We ran Boltzmann equation in r²SCAN+rVV10, with Mg's mass set to 112.4 on MgCd4S5 in I-4, #82 (temperature: 300, mass of: Mg, mass: 112.4) and found that its share of the lattice thermal conductivity that is tunnelling between modes at 300 K by the Boltzmann equation in r2SCAN, with one element's mass changed is 1.24 %, its share of the heat-carrying phonons' scattering that is by four-phonon collisions at 300 K by the Boltzmann equation in r2SCAN, with one element's mass changed is 28.5 %, its free path beyond which half of the heat is carried at 300 K by the Boltzmann equation in r2SCAN, with one element's mass changed is 161.6 nm, its lattice thermal conductivity along a at 300 K by the Boltzmann equation in r2SCAN, with one element's mass changed is 10.93 W/(m K), its lattice thermal conductivity along b at 300 K by the Boltzmann equation in r2SCAN, with one element's mass changed is 10.93 W/(m K) and its lattice thermal conductivity along c at 300 K by the Boltzmann equation in r2SCAN, with one element's mass changed is 8.91 W/(m K). When Li5CuAl2 in R-3m is calculated with r²SCAN, the volume is 15.3 Å³/atom. We ran r²SCAN, harmonic on La2BiN in P4/nmm, #129 and found that its lowest optical phonon at Γ (negative if imaginary) by r2SCAN is -5 cm⁻¹, its highest phonon at Γ without the LO shift by r2SCAN is 474 cm⁻¹, its lowest phonon among the waves that double the cell (negative if imaginary) by r2SCAN is -34 cm⁻¹, its most imaginary phonon (negative, or 0 if there is none) by r2SCAN is -34 cm⁻¹ and its top of the phonon spectrum by r2SCAN is 523 cm⁻¹. We ran TASK on InNb3O9 in Pmc21, #26 and found that its calculated excess of the least direct gap over the band gap in TASK is 0.00 eV. We ran r²SCAN+rVV10 on N3SO2F in P212121, #19 and found that its net moment is 0.00 μB/atom. We ran a photodiode's simulation (drift-diffusion from r²SCAN+rVV10 and HSE06, with an input set by hand) on LuAl3C3 in P63/mmc, #194 (wavelength: 670, thickness: 2500, diameter: 30, bias: 5, gap: HSE06, bands: semilocal, permittivity: 25) (remark: with an input set by hand) and found that its quantum efficiency at 670 nm is 0.00 % and its bandwidth-efficiency product is 0.00 GHz. We ran r²SCAN on CsNiI3 in P63/mmc, #194 and found that its density is 4.93 g/cm³, its energy above competing phases is -1 meV/atom and its cohesive energy is 2.74 eV/atom. When Li2Si3O7 in Pbcm, #57 is calculated with r²SCAN, the shear modulus is 46 GPa and the Young's modulus is 115 GPa. When NaAlF4 in Cmcm, #63 is calculated with r²SCAN+rVV10, the energy of formation is -3.66 eV/atom. When Y3InO6 in R-3, #148 is calculated with G0W0@r²SCAN, the calculated least direct gap by G0W0, before the exciton is 5.93 eV. We ran HSE on chalcopyrite ZnSiP2 in I-42d and found that its highest vibration at Γ, without the longitudinal shift, in HSE06 is 499 cm⁻¹, its strength of the strongest infrared line in HSE06 is 619 km/mol per formula unit, its strength per volume of all the infrared lines in HSE06 is 17.54 km/mol per Å³, its share of the strongest infrared line in the strength of all, in HSE06 is 46 % and its frequency of the strongest infrared line in HSE06 is 498 cm⁻¹. In the lab, it shows a highest zone-centre phonon of 494 cm⁻¹ (optical phonon spectroscopy). When Ga2GeSe in I-42d (temperature: 300, mass of: Ga, mass: 300.0) is calculated with Boltzmann equation in r²SCAN, with Ga's mass set to 300, the share of the lattice thermal conductivity that is tunnelling between modes at 300 K by the Boltzmann equation in r2SCAN, with one element's mass changed is 1.05 %, the share of the heat-carrying phonons' scattering that is by four-phonon collisions at 300 K by the Boltzmann equation in r2SCAN, with one element's mass changed is 17.1 %, the free path beyond which half of the heat is carried at 300 K by the Boltzmann equation in r2SCAN, with one element's mass changed is 178.1 nm, the lattice thermal conductivity along a at 300 K by the Boltzmann equation in r2SCAN, with one element's mass changed is 7.64 W/(m K), the lattice thermal conductivity along b at 300 K by the Boltzmann equation in r2SCAN, with one element's mass changed is 7.64 W/(m K) and the lattice thermal conductivity along c at 300 K by the Boltzmann equation in r2SCAN, with one element's mass changed is 7.19 W/(m K). When Y2TiN3 in I4/mmm, #139 is calculated with r²SCAN, the shear modulus is 137 GPa and the Young's modulus is 327 GPa. We ran anisotropic Eliashberg theory in r²SCAN on cubic TaC and found that its superconducting temperature by anisotropic Eliashberg theory in r2SCAN is 11.7 K. In experiments on it, the superconducting temperature is 9.7 K. When Sc2MoO6 in P42/mnm, #136 is calculated with AMSET without the carriers' screening of phonons (r²SCAN's bands fitted to HSE06's, with spin-orbit coupling), the mobility of electrons at 900 K by AMSET is 1 cm²/(V s), the peak power factor with electrons at 900 K by AMSET is 2.1 μW/(cm K²), the Seebeck coefficient with 10¹⁹ electrons per cm³ at 900 K by AMSET is -563 μV/K, the peak figure of merit with electrons at 900 K for an assumed lattice is 0.18, the mobility of electrons at 900 K by AMSET along the second-best axis is 0.0 cm²/(V s) and the rate at which polar phonons scatter electrons in the pure crystal at 900 K is 699.4 per ps. When L12 Pt3Ag in Pm-3m, #221 is calculated with r²SCAN, the volume is 15.6 Å³/atom. Experiment gives Pt3Ag (Pm-3m) a volume of 14.83 Å³/atom (diffraction).